At the DFT (r2SCAN) level, ScHf6N8 [Fm-3m] shows a B_0 of 254 GPa.
According to DFT (r2SCAN), a (001)-oriented GeHoTi surface [P4/nmm] (slab: large) has a r²SCAN adsorption energy of O of -1.608 eV.
At the DFT (r2SCAN) level, a (111)-oriented Ga₇Sr₈ surface [P2₁3] shows a γ_surf of 0.67 J/m^2.
According to the study of doping limits (r²SCAN+rVV10, against HSE06's band edges), hafnium carbodiimide [Pbcn] has a CBM energy minus n-type Fermi-level pinning energy of 0.51 eV and a p-type doping limit relative to the valence band maximum of 1.18 eV.
At the r²SCAN+rVV10 level, Se₅Zr [Cmcm] shows a shear modulus G of 14 GPa and a Young's modulus of 36 GPa.
At the r²SCANh level, Ca₇MgO₁₆Zn₈ [Cm] shows a theoretical bandgap of 3.36 eV.
According to DFT (r2SCAN), CsCl-type ruthenium monosilicide (NSP calculation) has a theoretical density of 8.67 g/cm3, a cohesive energy of 6.13 eV per atom and a DOS(E_F) of 0.12 per eV per atom. In the lab, RuSi (β, B2, Pm-3m) shows a density of 8.5 g/cm³.
According to DFT (r2SCAN), C₁₈Hf₃₆Si₁₇Zn [P-6m2] has an enthalpy of formation of -0.84 eV per atom.
According to hybrid DFT (HSE06), As₃In₅S₃ [Pmm2] has a theoretical minimum direct energy gap of 0.97 eV and a bandgap calculated with spin–orbit coupling (SOC) of 0.95 eV.
At the DFT (r2SCAN) level, BaMn₃O₆ [C2] shows a net magnetization of 0.10 μB per atom.
At the hybrid DFT (HSE06) level, a neutral S vacancy in Na2CdSnS4 [I-4] (S-rich) shows an E_form of 1.97 eV.
At the rev-vdW-DF2 level, SbSe₂ [C2/m] shows a volume per atom of 27.2 Å³/atom.
According to r²SCANh, BiRhTe [P2₁3] has a theoretical minimum direct energy gap of 0.80 eV, a bandgap calculated with spin–orbit coupling (SOC) of 0.45 eV, a theoretical density of 10.43 g/cm3 and a formation energy ΔE_cp relative to the most competing phases of -88 meV per atom. Experimentally, BiRhTe (pyrite type) has a density of 10.61 g/cm³ (298 K, X-ray density).
According to r²SCAN+rVV10, Ni₃Sn₄ [C2/m] has a B_0 of 118 GPa.
At the r²SCAN+U level, Fe₁₁O₁₂ [P-1] shows a volume per atom of 10.3 Å³/atom.
At the DFT (r2SCAN) level, a (111)-oriented B₄Co₁₉Si₈ surface [C2] shows a r²SCAN adsorption energy of H of -0.56 eV, a *CH₃ adsorption energy ΔE from r2SCAN of 0.05 eV and a difference in adsorption energy (H minus CH₃) at the r2SCAN level of -0.61 eV.
According to r²SCAN+rVV10, a (10-1)-oriented S₄SiSr₂ surface [P2₁] has a γ_surf of 0.43 J/m^2.
At the DFT (r2SCAN) level, FeMo₃Ta₄ [Pmmm] shows a theoretical density of 13.75 g/cm3, a formation energy ΔE_cp relative to the most competing phases of 29 meV per atom, a cohesive energy of 6.82 eV per atom and a DOS(E_F) of 0.53 per eV per atom.
According to BEEF-vdW, on RPBE's structures, a (001)-oriented Co₃Cs₂S₄ surface [Ibam] has a BEEF-vdW hydrogen adsorption energy E_ads of 0.87 eV.
According to DFT (r2SCAN), Zr7TaC8 [Fm-3m] has a shear modulus G of 186 GPa and a Young's modulus of 445 GPa.
At the HSE06 with spin-orbit coupling where it matters, averaged at 300 K, over all directions level, MgP₄Si₂Zn [I-4] shows a ⟨m_h*⟩ (HSE06) of 0.52 m_0.
According to an optimally tuned hybrid (PBE-based, with a spin-orbit correction), GeNa₂O₄Zn [Pc] has an excess of the minimum direct energy gap over E_g as predicted by the optimally tuned hybrid of 0.06 eV.
At the DFT (PBEsol) level, BaCrF4 [I4/mcm] shows a maximum on-site magnetic moment of 2.92 Bohr magnetons, a magnetization of 0.00 T and a ferromagnetic stabilization energy relative to the lowest competing magnetic order of -6 meV per magnetic atom.
According to r²SCAN+rVV10, a (213)-oriented Cu₂GeTe₄Zn surface [I-4] has a γ_surf of 0.57 J/m^2.
According to DFT (r2SCAN), Yb [Fm-3m] (no spin) has a theoretical density of 8.18 g/cm3, a cohesive energy of 2.02 eV per atom and a DOS(E_F) of 0.754 per eV per atom. Experimentally, Yb (Fm-3m) has a cohesive energy of 1.6 eV per atom (0 K). Experimentally, Yb (β (fcc), Fm-3m) has a density of 6.966 g/cm³.
At the r²SCAN, against HSE06's band edges level, a Ga_Bi center in rhombohedral AlBiO₃ shows an acceptor transition level relative to the valence band maximum of 3.08 eV and a min(E_T − E_V, E_C − E_T) for the deepest defect level of 1.06 eV.
According to DFT (r2SCAN), Sb₂Sn₄Zr₃ [C2] has a B_0 of 96 GPa.
At the DFT (r2SCAN) level, alpha-AlCe₃ shows a volume per atom of 26.4 Å³/atom. In the lab, it shows a volume of 29.27 Å³/atom (diffraction).
According to vdW-DF3-opt2, a (01-11)-oriented tin ditelluride surface [P-3m1] has a work function φ of 4.95 eV.
According to G0W0@r²SCAN, AsGe₃LiTe₅ [Cm] has a theoretical G0W0 band gap of 0.44 eV.
At the DFT (r2SCAN) level, β-Ga2Se3 [Cc] shows an optical dielectric constant calculated with r2SCAN of 6.94. When Ga2Se3 (phase not stated) is measured, the electronic permittivity is 8.9.
According to hybrid DFT (HSE06), Bi3SbS6 [Pmc21] has a theoretical bandgap of 1.82 eV.